How well do first-principles methods describe C9H5O5Re (P-1)?

Volume
- calculated, r2SCAN+rVV10: 11.53 Å³/atom
- expt.: 12.25 Å³/atom (183 K, diffraction)